Simulation summary

DFT (PBEsol) gives trigonal Na5Ni2Sn5As6 (P3m1) a volume of 23.6 A^3/atom.
r2SCAN+U predicts that alpha-uranium(VI) oxide (P-3m1) has a B_0 of 186 GPa.
r2SCAN meta-GGA gives Na2CuAlAs2 (P-4m2) a magnetic moment per atom of 0.00 μ_B/atom.
r2SCAN meta-GGA predicts that monoclinic NaV2O4 (C2/m) has a volume of 11.6 A^3/atom. Experimentally, NaV2O4 (C2/c) has a volume of 11.58 Å³/atom (293 K, diffraction).